Simulation summary

Au6Si (space group R-3m, #166) by r2SCAN+rVV10 → volume 17 Å³/atom
Mg2In3 (space group R-3m, #166), (11-20) plane strained biaxially by -4.5% by r2SCAN → volume 23 Å³/atom
Ni3Ag6Sn2Bi (space group P3m1) by HSE03 → volume 18 Å³/atom
Y4Al5Zn (space group Amm2, #38), [100] axis strained uniaxially by +0.5% by r2SCAN → volume 22 Å³/atom
MoCo3Si5 (space group I-4m2, #119) by SCAN+rVV10 → volume 13 Å³/atom
PuGe (space group Pnma, #62) by PET-OMat-S (machine-learned potential) (remark: doubtful: it relaxed to a cell whose proportions differ from the given one's by over 8%) → volume 23 Å³/atom
BaGe2As2 (space group P4_2mc, #105) by PET-OMAD-S (machine-learned potential) → volume 26 Å³/atom [experiment: volume = 26.26 Å³/atom (diffraction)]
germanium disulfide (space group P4_2/nmc, #137), P = 1 GPa by HSE06+D3 → volume 22 Å³/atom [experiment: GeS2 (I-42d) at ambient pressure: volume = 22.88 Å³/atom (diffraction)]
WRu3FeSi5 (space group P4mm, #99) by HSE06 → volume 12 Å³/atom
Pb3ZnS4 (space group R-3m, #166) by PET-MAD-S 1.6 (machine-learned potential) → volume 24 Å³/atom
In2Ga2B4AsP7 (space group P1, #1), ordering with P1 symmetry, 32% of pairs unlike by PET-OMat-S (machine-learned potential) → volume 17 Å³/atom
BClBrI (space group P2_1/m, #11), (010) plane strained biaxially by +1% by HSE06+D3 → volume 37 Å³/atom